Simulation summary

Crystal	Space group	System	Method	Remark	Result	experimental value
ZrTaWN3	P3m1, #156	at 5 GPa	r²SCAN	-	volume strain ε_V -1.489 %	-
corundum divanadium trioxide	-	strained +4.5% in shear between [11-20] and [1-100]	PBEsol	doubtful	D(E) averaged from about 0.2 eV below to about 0.2 eV above E_F 0.331 states/eV per atom; spin polarisation near the Fermi level 21.13 %	-
PdO2	I41/amd	-	LDA	doubtful: it includes the strain energy of another functional's geometry	total energy with respect to the rutile-type structure 183.1 meV/atom	-
alpha-cristobalite germanium(IV) oxide	P41212, #92	-1.2% biaxial strain parallel to (001)	PBEsol	-	calculated E_g (direct) 3.386 eV	unstrained GeO2 (rutile, P42/mnm): band gap 4.6 eV
AuIn2Sb2	P-3m1, #164	at 1 GPa	PBE	-	shortest bond length from Au to its first coordination sphere 2.848 Å; longest Au–X distance (X = first-shell neighbor) 2.867 Å	-
SnHfO4	P-421m, #113	-	r²SCAN	-	elastic stiffness c13 159.6 GPa; elastic stiffness c33 440.2 GPa; elastic stiffness c44 106.5 GPa; polycrystalline shear wave velocity 3.570 km/s; elastic Debye temperature θ_D 514.0 K	-
SnPbO2	Cmc21, #36	+3% biaxial strain parallel to (001)	rev-vdW-DF2	-	mean atomic volume 18.8 Å3/atom	-
TaVO5	P21/m, #11	at 20 GPa	r²SCAN	-	longest V–X distance (X = first-shell neighbor) 1.956 Å; volume strain ε_V -8.699 %	-
GeSi5C6	P3m1, #156	-	PBE	-	formation energy per atom -0.15 eV atom⁻¹	-
CuAlO2	I-42d	-	SevenNet-l3i5 (machine-learned potential)	without LO-TO splitting	highest-frequency Γ mode without LO–TO splitting 718 cm^-1	CuAlO2 (delafossite 3R, R-3m): highest zone-centre phonon 773 cm⁻¹ (powder, 300 K, Raman spectroscopy)
Si2GeSn	Pmma, #51	ε = +1.6% along [100], all other strain components zero	SCAN	-	D(E) averaged from about 0.2 eV below to about 0.2 eV above E_F 0.078 states/eV per atom	-
indium monoantimonide-I	-	-	LDA	-	incompressibility 46 GPa	bulk modulus 46.6 GPa (293 K)
NiCoSi	Pnma, #62	-	rVV10	doubtful: the average over energy may be far from the value at the Fermi level itself, and can even change the other way	D(E) averaged from about 0.4 eV below to about 0.4 eV above E_F 0.742 states/eV per atom	-
ZrPtSe4	P21/m, #11	-	LDA	-	formation energy per atom -0.85 eV atom⁻¹	-
La3Y3TaNbS14	P1, #1	-	PBEsol	-	mean atomic volume 22.6 Å3/atom	-
ZnSn2GeO4	Cm	-	PBE	-	shortest bond length from Zn to its first coordination sphere 2.063 Å; longest Zn–X distance (X = first-shell neighbor) 2.064 Å	-
AlB3N4	Imm2	at 1.5 GPa	GFN1-xTB (tight binding)	-	mean atomic volume 10.4 Å3/atom	-
In2AlPAs2	I-4m2, #119	-	PET-OMat-S+D3(BJ) (machine-learned potential)	-	formation energy per atom -0.25 eV atom⁻¹	-
Ga2AlAs3	P3m1	on the lattice of Ga2AlP3	LDA	without LO-TO splitting	highest-frequency Γ mode without LO–TO splitting 423 cm^-1	-
Pb3ZrTi2O9	Pm, #6	-	PBEsol	-	a-axis length 5.785 Å; unit-cell parameter b 3.967 Å; c-axis lattice parameter 8.937 Å; density 8.006 g/cc; mean nearest-neighbour (NN) spacing 2.023 Å; lattice parameter β (conventional cell) 105.6 °	-
SrFe2TiO6	R32, #155	-	BLYP	not the ground state	magnetic moment per atom 0.77 μB per atom	-
InAgSn2O6	I-42m, #121	-	SevenNet-0 (machine-learned potential)	-	lowest optical-branch frequency at the BZ center (negative for an imaginary mode) -201.8 cm^-1	-
Ta4WTi2C7	Cm	-	AM05	-	D(E) averaged from about 0.4 eV below to about 0.4 eV above E_F 0.315 states/eV per atom	-
Mo3WS8	Pmm2, #25	-0.8% biaxial strain parallel to (010)	CHGNet 0.3.0+D3(BJ) (machine-learned potential)	-	strain energy per atom 1.632 meV/atom; mean in-plane stress (negative in compression) -1.833 GPa	-